CsKNa2Mg4Bi4 in I4mm; DFT-LDA; average volume per atom 32 Å^3/atom
NbCrB$_{8}$ in C2/m, monoclinic; r2SCAN meta-GGA; average volume per atom 8 Å^3/atom
CsBeF$_{3}$ in P2$_{1}$2$_{1}$2$_{1}$, orthorhombic; r2SCAN meta-GGA; average volume per atom 18 Å^3/atom; vs measured: CsBeF3 (Pnma): volume 18.54 Å³/atom (diffraction)
W$_{5}$RuPt$_{4}$ in P4/mmm, tetragonal; PET-OMAD-S (machine-learned potential); average volume per atom 15 Å^3/atom
Mg2CdY3Cu3 in Amm2; DFT-LDA; average volume per atom 20 Å^3/atom
HgVO$_{3}$ in P$\bar{1}$, triclinic; rVV10; average volume per atom 15 Å^3/atom
Ta$_{3}$Os in P4/mmm, tetragonal; optB86b-vdW; average volume per atom 17 Å^3/atom
SrCaGeO$_{4}$ in Cmcm, orthorhombic; DFT (PBEsol) (remark: doubtful: it relaxed to a cell whose proportions differ from the given one's by over 8%); average volume per atom 12 Å^3/atom